formula; symmetry; system; experiment; theory; remark; result
LaF3(0001); -; ligand transfer F* + SiHCl(CH3)2 → Cl* + SiHF(CH3)2, which hands Cl to a top La atom (originally bonded to 9 F), simulation cell with a 1.33 nm² cross-section parallel to the surface; -; r²SCAN+rVV10; "this method missed its lab check on barriers; includes a rearrangement after desorption"; highest overall barrier between any state and a later state, with the desorption step counted 0.57 eV
monoclinic HfO2; P21/c; interstitial O next to interstitial O, charge +2; -; r2SCAN meta-GGA; such values missed their lab check; "initial-state O 1s core-level binding energy shift relative to the pristine crystal for an atom 0.4 Å from the defect center 3.62 eV; initial-state ΔE_B(O 1s), defective minus perfect crystal, for a single atom 1.9 Å from the defect centre (lower signed value of 2 site types there) 2.43 eV; O 1s BE(defective) − BE(pristine), initial state only, single atom, higher-valued of 2 kinds of site at 1.9 Å from the defect centre 5.90 eV; initial-state O 1s core-level binding energy shift relative to the pristine crystal for an atom 2.6 Å from the defect center 0.41 eV; initial-state O 1s core-level binding energy shift relative to the pristine crystal for an atom 2.7 Å from the defect center 3.75 eV; initial-state O 1s core-level binding energy shift relative to pristine bulk for an atom 2.9 Å from the defect center (3rd highest value among 3 inequivalent site types at that distance) 0.45 eV"
bare Rh(111); -; "In atom (in CH3In; bonded to C, and to 3 Rh of the surface) of reacted InMe3 (split into CH3In (on Rh) and 2 × CH3 (on Rh)), coverage 1.01 per nm²"; -; PBEsol ΔSCF on r²SCAN+rVV10 geometries; "its lab check passed, but had no case like this; its calibration, in a metal, may not carry over; other products may be lower"; Fermi-referenced In 3d5/2 XPS binding energy calibrated to a single measured peak 443.73 eV
tetragonal pentamolybdenum trisilicide (Mo5Si3); I4/mcm, #140; anti-site disordering, LRO parameter 0.76, ordered = 1, random = 0; -; r²SCAN on PBEsol geometries; -; "electronic density of states at the Fermi energy, N(E_F) 0.60 states/(eV atom); excess energy per atom over the defect-free crystal 0.188 eV/atom"
β-Si3N4(0001) (NH2: 6.0 nm⁻², NH: 6.0 nm⁻²); -; "band of the antisymmetric N-H stretch of weakly hydrogen-bonded NH2 bonded to Si (one mode per cell) at the reacting site after the step N-MoCl4* + NH3 → N-MoCl3(NH2)* + HCl (earlier: MoCl5 binds at N-H and loses Cl as HCl; one surface proton had also moved), cell covering 1.5 square nanometres"; -; DFT (PBEsol); "such values missed their lab check in r2SCAN+rVV10; the product may have lower forms"; harmonic vibrational frequency 3459 cm⁻¹
Si dangling bond (backed by two O and one Si) with added SH near the interface of SiO2 on Si(110); -; in the amorphous SiO2, 1.4 Å away from interface 1; -; HSE06 hybrid DFT; "one site in one model; the site was built around H, so may be tight; a lower structure may be missing; not checked against measurements"; "binding energy (positive if bound) relative to a free SH radical, charge 0 before and after 2.97 eV; binding energy (positive if bound) relative to a free SH radical (Fermi level at the VBM of Si) 2.36 eV; binding energy (positive if bound) relative to a free SH radical (Fermi level at mid-gap of Si) 2.92 eV; binding energy (positive if bound) relative to a free SH radical (Fermi level at the CBM of Si) 2.97 eV"
H_i in a-InGaZnO4 (quench rate 270 K/ps); -; total charge -1, r(H–In)₁ = 1.89 Å, r(H–In)₂ = 1.93 Å, r(H···O) = 2.42 Å to the nearest O; -; r2SCAN meta-GGA; "a learned potential made the glass; this method's wavenumbers just missed their lab check"; "wavenumber of the stiffest harmonic H mode 1392 cm⁻¹; QTAIM charge of H -0.42 e"
low quartz (silicon dioxide); -; bismuth incorporated on the silicon sublattice, charge +1, atom: Si with 4 O at 1.60 to 1.67 Å, 3.3 Å from the defect; -; r²SCAN ΔSCF; "such values missed their lab check; the frozen core may make Si's shifts 10 to 20% too large"; "ΔBE(Si 2p) vs. defect-free bulk 0.86 eV; Si 2p BE shift due to initial-state effects, relative to the perfect lattice 1.06 eV; ΔE_B(Si 2p) due to final-state effects (vs. the pristine host) -0.20 eV"
gaseous PtBr(CO); -; name: bromo(carbonyl)platinum; -; CCSD(T)//ωB97X-D3(BJ); not checked against measurements; "first vertical ionization energy 9.72 eV; adiabatic ionisation potential (AIP) 9.50 eV; vertical photodetachment energy of the anion 3.89 eV"
gaseous Ru(Me-amd)(CO)2⁺; -; singlet, cation of: dicarbonyl(N,N'-dimethylacetamidinato)ruthenium; -; ωB97X-D3(BJ); a ground state's spin is unsure; "θ_max(C–Ru–N) 165 degrees; angle subtended at Ru by two N atoms 65 degrees"
(110) face of bare molybdenum; -; ordered monolayer of the sulfonic acid C8H18O3S (R-SO3H → RSO3* + ½ H2, R = octyl); -; rev-vdW-DF2; this kind of calculation missed its lab check; molecular areal density of lowest energy per molecule (candidates 3.58, 4.09 and 4.77) 4.77 molecules/nm²
hexagonal InMgY; P-62m, #189; r2SCAN-relaxed structure; -; r²SCAN + SOC; -; "product of bulk resistivity and electron mean free path for current along a, with constant mean free path 134 ×10⁻¹⁶ Ω m²; ρλ along the c axis at constant λ 51.6 ×10⁻¹⁶ Ω m²; resistivity × mean free path (constant MFP, based on direction-averaged conductivity) 87.3 ×10⁻¹⁶ Ω m²"
(0001) face of ruthenium with 25% of its hcp hollows filled by oxygen in a 2×2 superstructure; -; Si atom (bonded to 4 O) of intact adsorbed Si(OEt)4, coverage = 0.99/nm2; -; r²SCAN on r²SCAN+rVV10 geometries; the hole is probably overscreened in this small cell; "Bader charge on core-ionised Si, counting the hole's positive charge 3.38 e; Bader electrons gained by the adsorbate upon core-hole creation (overestimates the charge transfer) 0.35"
bare Si(100), with buckled dimers (p(2×2)); -; "O atom (in C5MoO5; bonded to C; O-C 1.14 Å) of reacted Mo(CO)6 (split into C5MoO5 (on Si) and CO (on Si)), coverage 0.85 per nm²"; -; HSE06 ΔSCF on r²SCAN+rVV10 geometries; "not checked against measurements; other products may be lower; less sure, as electrons probably drifted into a level that the hole pulls down"; core-level O 1s binding-energy shift (relative to O bonded to C in gaseous hexacarbonylmolybdenum) -1.00 eV
dissociative ionization of gas-phase WF2Cl3 by electron impact to give WF2Cl2⁺ + Cl + 2e⁻; -; -; -; PBE0-D3(BJ)//ωB97X-D3(BJ); not checked against measurements; 0 K thermochemical threshold energy 11.56 eV
orthorhombic NiZr3O; Cmcm, #63; r2SCAN-relaxed structure, a < c < b; -; r²SCAN + SOC + Boltzmann transport with a constant mean free path; not checked against measurements; "relative resistivity change in a transverse magnetic field (orbital effect, averaged over three axes, B times mean free path of 100 T nm) 1.6 %; relative resistivity change in a transverse magnetic field (orbital effect, averaged over three axes, B times mean free path of 1000 T nm) 37 %; longitudinal orbital magnetoresistance Δρ/ρ at Bℓ = 100 T nm, averaged over three axes 0.43 %; longitudinal orbital magnetoresistance Δρ/ρ at Bℓ = 1000 T nm, averaged over three axes 7.1 %"
β-Ga2O3; C2/m; interstitial P, with the pure elements as reservoirs; -; HSE06 hybrid DFT; "a lower state may be missing; an unsure finite-size correction; not checked against measurements"; "defect formation energy E^f for a mid-gap Fermi level -0.16 eV; lowest-formation-energy charge state at midgap 5 e; formation energy E_f of the defect with charge +5 for a Fermi level at the top of the valence band -10.72 eV"
a-InGaO (In:Ga = 2:1); -; "O atom (bonded to 1 In and 3 Ga; 3.92 Å from the defect) at an O vacancy holding one H (charge +1; as H on metal; the missing O was bonded to 2 In and 1 Ga; nearest metals Ga at 1.9 Å, In at 2.0 Å, In at 2.1 Å, Ga at 3.4 Å and In at 3.6 Å)"; -; r2SCAN meta-GGA; "not checked against measurements; a learned potential made the glass; without the cell's charged background, about 0.2 eV higher per unit of positive charge; with the core hole its sign may differ"; "initial-state O 1s core-level shift (CLS) from the mean O binding energy in the defect-free film -0.11 eV; change in the atom's initial-state O 1s binding energy on introducing the defect 0.03 eV"
isolated Cr⁰–Sn⁰ atom pair; -; lowest-energy electronic state found; -; scalar-relativistic r²SCAN; -; "HOMO energy at 1.3 Å -3.89 eV; HOMO energy at 1.4 Å -4.03 eV; HOMO energy at 1.5 Å -4.27 eV; HOMO energy at 1.6 Å -4.50 eV; HOMO energy at 1.8 Å -4.66 eV; HOMO energy at 2 Å -4.41 eV"
orthorhombic Cd4Cu7As; Pnnm, #58; c < a < b setting; a = 7.125, b = 9.883, c = 5.09 Å (293 K, diffraction, on the paper's own axes); r2SCAN meta-GGA; -; "cell length a 7.122 Å; b-axis lattice constant 9.846 Å; unit-cell edge length c 5.066 Å"
gas-phase reaction GaH2(NEtMe) → GaH2 + NEtMe; -; -; -; CCSD(T)//PBE0-D3(BJ); not checked against measurements; bond-breaking enthalpy at 298 K 348.3 kJ/mol
tetragonal P42/nmc Hf0.5Zr0.5O2; -; on a (001) polar-phase template at -3% epitaxial strain, in its own energetically favored orientation, one Hf16Zr16O64 quasirandom configuration; -; HSE06 on r²SCAN+rVV10 geometries; not checked against measurements; theoretical bandgap energy 5.92 eV
gaseous GeI2; -; name: diiodogermylene; -; B2GP-PLYP-D3(BJ)//ωB97X-D3(BJ); -; first vertical ionization energy 8.89 eV
InN; P63mc; interstitial He at the inversion domain boundary of the type IDB* on (10-10), charge 0; -; HSE06 on r²SCAN geometries; not checked against measurements; minimum segregation energy over the fault sites (E_seg < 0 when bound) -0.255 eV
the gas-phase dissociative ionization e⁻ + HfF(NMe2)3 → HfF(NMe2)2 + NMe2⁺ + 2 e⁻; -; -; -; ωB97M-V//ωB97X-D3(BJ); "not checked against measurements; a ground state's spin is unsure; the ion is taken intact, though it has a lower isomer"; 0 K thermochemical threshold energy 12.94 eV
bare Cu(111); -; ordered monolayer of the thiol C6HF5S (R-SH → RS* + ½ H2, R = pentafluorophenyl), 3.64 molecules per nm², 2 per cell; -; rev-vdW-DF2; "this kind of calculation missed its lab check; without the metal adatoms that real thiolates bind"; coating thickness t (highest atom of the surface before coating to highest atom of the monolayer, H ignored) 6.4 Å
Sn substituting for Ni at the Σ3 (112)[1-10] symmetric tilt grain boundary in NiAl with the CsCl structure; -; 0.80 nm² per solute atom; -; DFT (PBEsol); not checked against measurements; Rice-Wang embrittlement energy per solute atom, signed negative for embrittlers and positive for cohesion enhancers, solute at its lowest-energy site on either fracture surface -3.54 eV
gallium(III) nitride (GaN); -; magnesium incorporated on the gallium sublattice neighboring fluorine at an interstitial site, lowest formation energy configuration for each q; -; HSE06 hybrid DFT; not checked against measurements; "ΔE_f (q = -2, E_F = E_VBM) at a hydrostatic volume change ΔV/V_0 = -1.5% 223 meV; ΔE_f (q = -2, E_F = E_VBM) at a hydrostatic volume change ΔV/V_0 = +1.5% -220 meV; change in defect formation energy at -2% biaxial strain in the (001) plane for charge state -2, with the Fermi level at the VBM 310 meV; change in defect formation energy at +2% biaxial strain in the (001) plane for charge state -2, with the Fermi level at the VBM -620 meV; formation enthalpy change of the defect in charge state -2 with uniaxial loading along [100] to -1% strain, preferred orientation, Fermi energy at the valence-band edge -22 meV; formation enthalpy change of the defect in charge state -2 with uniaxial loading along [100] to +1% strain, preferred orientation, Fermi energy at the valence-band edge -135 meV"
one NH3 molecule on free-standing graphene with a six-atom hole (one ring); -; at the physisorption minimum; -; r²SCAN+rVV10; the molecule can also react with the sheet; "longest N-H bond length in the molecule 1.017 Å; maximum atomic displacement in the sheet 0.03 Å; total spin moment M_s 0.00 μ_B; size of the largest atomic moment that opposes the main one (in its PAW sphere) 0.58 μB; size of the largest atomic moment (in its PAW sphere) 0.59 μB"
CH3CCCCH3 adsorbed on the (100) facet of RuAl with Al as the terminating layer; -; -; -; RPBE//rev-vdW-DF2; the same calculation in rev-vdW-DF2 missed its lab check; E_form using CH4 gas and H2 gas as references 6.58 eV
gaseous PbI4; -; name: lead tetraiodide; -; r²SCAN-D4//ωB97X-D3(BJ); "not checked against measurements; probably a little low, as the bonds to iodine come out too short"; "VEA 2.84 eV; vertical photodetachment energy of the anion 3.69 eV"
gaseous P(OH)3; -; name: trihydroxyphosphine; -; B2GP-PLYP-D3(BJ)//ωB97X-D3(BJ); not checked against measurements; "first vertical ionization energy 9.87 eV; adiabatic ionisation potential (AIP) 8.77 eV; adiabatic electron affinity (AEA) with the anion as a loose complex of fragments 0.16 eV; VDE (fragmented anion, loosely held together) 0.99 eV"